r²SCAN predicts that Hf3NbC2Si2 (P-3m1, trigonal) (P-3m1 ordering, 0% unlike pairs) has a formation energy from the elements of -0.8 eV/atom.

HSE predicts that BaMg2Au3 (P4/mmm, tetragonal) has a computed electronic band gap of 0.0 eV.

HSE predicts that Rh5Cu2 (Immm, orthorhombic) has a near-Fermi-level density of states (DOS, window half-width ≈ 0.2 eV) of 0.794 states/eV per atom.

GGA-PBEsol predicts that Au5In2Sn2 (P-3m1, trigonal) (2 GPa) (remark: doubtful) has a c-axis lattice parameter of 11.61 angstrom and a maximum first-shell Au–neighbour separation r_max of 2.859 angstrom.

As measured, C28H30O2S2 (P-1) at ambient pressure has a volume of 9.95 Å³/atom (293 K, diffraction). r2SCAN+D3(BJ) gives C28H30O2S2 (P-1, triclinic) (2 GPa) an atomic volume of 8 Å^3/atom.

r²SCAN gives ordered Sc4.5Al1.5N (P-3m1, trigonal) (8 GPa) a computed electronic band gap of 0.0 eV.

GGA-PBEsol gives Mn2Fe4PdNi5 (Pmm2, orthorhombic) a magnetic moment of 1.5 μB per atom.

HSE06+D3 gives SiH8 (I-4m2, tetragonal) (1 GPa) a lowest q = 0 optical phonon frequency ν_opt (minus sign if imaginary) of 79.88 cm⁻¹.

PBEsol+D3(BJ) predicts that SrCuSeF (P4/nmm, tetragonal) (+1.5% equibiaxial strain in (001)) has a strong-absorption onset (α = 10 μm⁻¹) of 2.549 eV, a reflectivity R(λ = 589 nm) of 24.90 %, a refractive index n (λ = 589 nm) of 2.979, a 589 nm extinction coefficient of 0.185, a refractive index n (λ = 193 nm) of 2.735 and a 193 nm extinction coefficient of 1.895.

SevenNet-0 (machine-learned potential) predicts that TaW6Co (P4/mmm, tetragonal) has a lowest q = 0 optical phonon frequency ν_opt (minus sign if imaginary) of 59.15 cm⁻¹.

DD-r2SCANH predicts that cubic perovskite KNbO3 (12 GPa) has a computed electronic band gap of 3.5 eV.

r2SCAN+rVV10 gives Pd5ZnBi (P4/mmm) (remark: doubtful: it includes the strain energy of another functional's geometry) a formation energy from the elements of -0.3 eV/atom.